Simulation summary

optPBE-vdW run on LaNiGa in P-6m2 finished: formation energy = -0.6 eV/atom
HSE06 run on Ba3Mg2Cu2As4 in P-3m1 finished: density = 5.142 g/cm³, mean distance to the nearest neighbour = 2.821 Å, lattice constant a = 4.427 Å, lattice constant c = 16.89 Å, mean distance from the Ba site to its first shell of neighbours = 3.402 Å
HSE06 run on TiSi2 in P6422 finished: calculated band gap = 0.0 eV; vs experiment: TiSi2 (ε): band gap = 0 eV (metallic, no gap)
PBEsol+DMFT run on Zr2Ti2CN in Cmmm finished: largest lasting moment of a d shell in the paramagnet = 0.101 μB, largest instantaneous moment of a d shell = 1.569 μB, mass enhancement of the quasiparticles = 1.118
mBJ run on LiClF₂ in P6₃/mmc finished: hole mass (harmonic mean over directions) = 2.012 m_e
HISS run on InGaAsP in P-4m2, [001] axis strained uniaxially by -1.5% finished: lowest optical phonon at the zone centre (negative if imaginary) = 58.84 cm⁻¹
PET-OMAD-S (machine-learned potential) run on HgScAu₂Si₂ in P-6m2, (0001) in-plane biaxial strain of +4.5% finished: energy relative to the unstrained cell = 33.57 meV/atom, mean in-plane stress, positive in tension = 5.486 GPa
MACE-MPA-0 (machine-learned potential) run on FePd₂Cu in P4/mmm, [001] axis strained uniaxially by -0.75% finished: volume = 14 Å³/atom
LDA run on CuAuZnGeS₄ in I-4 finished: mean electron effective mass = 0.07 m_e
PBEsol run on KGeSb in P3m1 (remark: doubtful: the gap is so narrow that the bands may be crossed or inverted) finished: calculated band gap = 0.1 eV
LDA run on MgCu₂SnSe₄ in P-42m finished: lowest optical phonon at the zone centre (negative if imaginary) = 43.68 cm⁻¹
r²SCAN+D3(BJ)-ATM run on InS in R-3m finished: volume = 27 Å³/atom; vs experiment: InS (Pnnm): volume = 23.29 Å³/atom (diffraction)